First-principles data

Ba$_{2}$BiO$_{2}$SbTe$_{3}$ (Cm) was studied in r2SCAN+D3(BJ) (remark: doubtful), where its mean electronic relative permittivity equals 11.08 and its long-wavelength refractive index (mean over directions) equals 3.328.
CdP$_{2}$Si (I$\bar{4}$2d) (+3.6% [110] uniaxial strain, lateral dimensions fixed) was studied in r2SCAN+D4, where its mean electronic relative permittivity equals 9.739 and its long-wavelength refractive index (mean over directions) equals 3.121. When unstrained CdP2Si (I-42d) is measured, the refractive index is 3.379 (at 632.8 nm, along c, 300 K).
Within DFT-PBEsol, AsLaSSr (R3m) (shear strain of +5.4% between the [11$\bar{2}$0] and [0001] directions) (remark: doubtful) is found to have a mean electronic relative permittivity of 9.720 and a long-wavelength refractive index (mean over directions) of 3.118.
Pb$_{2}$Se$_{4}$SrTl$_{2}$ (C2/m) was studied in DFT-PBEsol (remark: doubtful), where its mean electronic relative permittivity equals 11.25 and its long-wavelength refractive index (mean over directions) equals 3.354.
Within HLE16, MgNb2O6 (C2/m) is found to have a mean electronic relative permittivity of 4.085 and a long-wavelength refractive index (mean over directions) of 2.021.
Within SOGGA11, scheelite-type BaMoO$_{4}$ (uniaxial strain ε = +2.4% along [100]) is found to have a mean electronic relative permittivity of 3.277 and a long-wavelength refractive index (mean over directions) of 1.810.
Within DFT-PBEsol, Ag$_{3}$K$_{2}$RbSb$_{2}$ (R$\bar{3}$m) (remark: doubtful) is found to have a mean electronic relative permittivity of 9.140 and a long-wavelength refractive index (mean over directions) of 3.023.
Within PBEsol+D3(BJ), Ba$_{2}$BeN$_{2}$ (I4/mmm) (uniaxial strain ε = +1.5% along [100]) (remark: doubtful) is found to have a mean electronic relative permittivity of 6.838 and a long-wavelength refractive index (mean over directions) of 2.615.
Within DFT-PBEsol, cubic In$_{2}$O$_{3}$ ((111) biaxial strain, ε = +1.5%) (remark: doubtful) is found to have a mean electronic relative permittivity of 4.999 and a long-wavelength refractive index (mean over directions) of 2.236. In experiments on unstrained In2O3 (Ia-3), the electronic permittivity is 3.95 and the refractive index is 2.05 (298 K, at photon energy near the band gap).
Within r2SCAN+D3(BJ), LaO$_{3}$Sc (P$\bar{6}$m2) is found to have a mean electronic relative permittivity of 3.680 and a long-wavelength refractive index (mean over directions) of 1.918. When LaO3Sc (Pnma) is measured, the refractive index is 2.11 (film, ellipsometry at 400 nm).
MgNa$_{2}$P$_{4}$Rb$_{2}$Zn$_{3}$ (Fmm2) was studied in r2SCAN+D4 (remark: doubtful), where its mean electronic relative permittivity equals 6.970 and its long-wavelength refractive index (mean over directions) equals 2.640.
MgAl2S4 (P-42m) was studied in r2SCAN+D3(BJ), where its mean electronic relative permittivity equals 4.235, its long-wavelength refractive index (mean over directions) equals 2.058 and its birefringence (extraordinary less ordinary index) equals -0.067.